Simulation summary

Within DFT (PBEsol), a (001)-oriented surface of Ti2MoC3 in Pnma, #62 (4.6 Å slab) is found to have a WF of 4.23 eV.
Within rVV10, a sheet of Hf2ZrV2Se10 in C2/m (1 layer) is found to have a WF of 5.63 eV.
Within HSE06 hybrid DFT, the (100) surface of Zr4TaC4 in I4/m (7.3 Å film) is found to have a WF of 3.27 eV.
A (110)-oriented surface of RuCoGa2 in Fm-3m, #225 (8.3 Å slab) was studied in r2SCAN+rVV10, where its WF equals 4.89 eV.
Within DFT (PBEsol), a (110)-oriented surface of Mn2Fe2PdNi3 in P4/mmm, #123 (5.6 Å slab) is found to have a WF of 4.61 eV.
A (110)-oriented surface of Ta5W4Ru in P4/mmm, #123 (6.8 Å slab) was studied in HSE06 hybrid DFT, where its WF equals 4.91 eV.
Within HSE06 hybrid DFT, a slab model of the (010) surface of Hf2S3 (ca. 11 Å thick, outermost sulfur exchanged for oxygen) is found to have a WF of 3.05 eV.
A (001)-oriented surface of ScIrGa in Pnma, #62 (11.2 Å slab) was studied in DFT (PBEsol), where its WF equals 4.54 eV.
Experimentally, VSe2 (P-3m1) has a work function of 5 eV (film, 1 layer, 300 K, synchrotron photoemission). A sheet of VSe2 in P63/mmc (2 layers) was studied in rVV10 (remark: doubtful), where its WF equals 5.44 eV.
Within r2SCAN meta-GGA, a (110)-oriented surface of NbAlC in P4/nmm, #129 (4.4 Å slab) is found to have a WF of 3.67 eV.
A (100)-oriented surface of Sc2Mn2CSi2 in I4/mmm, #139 (9.4 Å slab) was studied in r2SCAN meta-GGA (remark: doubtful), where its WF equals 3.89 eV.
The (10-11) surface of FeNi6 in R-3 (12.3 Å film) was studied in r2SCAN+rVV10, where its WF equals 4.45 eV.
The (110) surface of Ca5Ag4Zn in P4/mmm (7.8 Å film) was studied in HSE06 hybrid DFT, where its WF equals 2.95 eV.
A (100)-oriented surface of Pd3In2Sb in Cmcm, #63 (12.2 Å slab) was studied in r2SCAN+SOC, where its WF equals 4.35 eV.
Within HSE06 hybrid DFT, a (001)-oriented surface of V3Zn2N in P4_132, #213 (9.7 Å slab) is found to have a WF of 3.97 eV.
Within r2SCAN meta-GGA, a (111)-oriented surface of Hf6Al2N in Fm-3m, #225 (5.0 Å slab) is found to have a WF of 4.29 eV.
A (110)-oriented surface of AuAg4Zn4 in I4/mmm, #139 (12.4 Å slab) was studied in DFT (PBEsol), where its WF equals 4.47 eV.
A (101)-oriented surface of beta-MoNi4 (8.9 Å slab) was studied in r2SCAN meta-GGA, where its WF equals 4.76 eV.
Experiment gives SnSe (Pnma) a work function of 3.9 eV. A (110)-oriented surface of NaCl-type SnSe (14.7 Å slab) was studied in PBEsol+SOC, where its WF equals 4.19 eV.
Within DFT-LDA, the (100) surface of TiMo2Ga2 in P4/mbm (6.7 Å film) is found to have a WF of 4.58 eV.
A slab model of the (110) surface of Au8Ag (slab thickness ca. 12 Å, Miller indices {100} referred to the underlying cubic lattice) was studied in r2SCAN meta-GGA, where its WF equals 5.02 eV.
A (11-20)-oriented surface of SrNiCuSi in R3m, #160 (10.1 Å slab) was studied in HSE06 hybrid DFT, where its WF equals 3.23 eV.
A (110)-oriented surface of La2ZnIn in P4/mmm, #123 (10.6 Å slab) was studied in HSE12 (remark: doubtful: the cells may differ in a second way, such as a distortion that only some of them made, so their differences needn't come from the stated change), where its WF equals 3.02 eV.
A two-dimensional structure of Bi3Te4 in R-3m, #166 (2L) was studied in rVV10, where its WF equals 4.52 eV.